First-principles data

DFT-HSE06 predicts that orthorhombic ZnSrO2 (space group Cmcm, No. 63) has a density of 5.509 g/cm³, a mean distance to the nearest neighbour of 2.128 Å, a lattice constant a of 3.350 Å, a lattice constant b of 11.42 Å, a lattice constant c of 5.828 Å and a mean distance from the Sr site to its 6 nearest neighbours of 2.593 Å.
DFT-r2SCAN gives orthorhombic ordered Mg0.5Zn0.5Hf1.25Zr0.75 (space group Imm2, No. 44) a formation energy of -0.08 eV per atom.
DD-RSH-CAM predicts that rhombohedral ordered Al0.5In1.5O3 (space group R3, No. 146) has a calculated band gap of 4.65 eV.
PET-OMat-S (machine-learned potential) predicts that tetragonal PdIrTi6 (space group I4/mmm, No. 139) has a formation energy of -0.41 eV per atom.
HISS gives tetragonal PdNiCo4Y6 (space group I4/mmm, No. 139) (-1.2% uniaxial strain along [100]) a density of states within about 0.4 eV of the Fermi level of 0.435 states/eV per atom, a spin polarisation near the Fermi level of 17.17 %, a largest spin moment on one atom of 1.616 μB, an energy relative to the unstrained cell of 1.057 meV/atom and a uniaxial stress, positive in tension of -1.501 GPa.
DFT-PBEsol predicts that monoclinic ordered Zn0.25Cd0.75S0.25Se0.5Te0.25 (space group Cm, No. 8) (+3% uniaxial strain along [010]) (remark: without LO-TO splitting) has a highest zone-center phonon of 266 cm⁻¹.
DFT-PBEsol gives monoclinic ordered Cs2SiAs0.5P1.5 (space group Cm, No. 8) a mean electronic relative permittivity of 5.992 and a long-wavelength refractive index (mean over directions) of 2.448.
r2SCAN+D3(BJ) gives 4H-SnS2 (+0.75% shear strain between [1-100] and [11-20]) (remark: without LO-TO splitting) a highest zone-center phonon of 363 cm⁻¹. Experimentally, unstrained SnS2 (P-3m1) has a highest zone-centre phonon of 339 cm⁻¹ (single crystal, room-temperature far-infrared reflectivity).
DFT-PBEsol gives tetragonal ordered Ga0.6Al0.4N (space group I-4m2, No. 119) (at 6 GPa) (remark: without LO-TO splitting) a highest zone-center phonon of 803 cm⁻¹.
DFT-r2SCAN gives monoclinic Hg3Zn2MgSe4Te2 (space group Cm, No. 8) a formation energy of -0.58 eV per atom.
DFT-PBEsol predicts that cubic RhMn3 (space group Pm-3m, No. 221) (+0.75% biaxial strain in the (001) plane) (remark: doubtful) has a volume of 11.6 Å³ per atom.
HSE12s predicts that beta-PbO2 (space group P42/mnm, No. 136) (-1.2% biaxial strain in the (100) plane) has a volume of 13.4 Å³ per atom. Experiment gives unstrained PbO2 (P42/mnm) a volume of 13.87 Å³/atom (diffraction).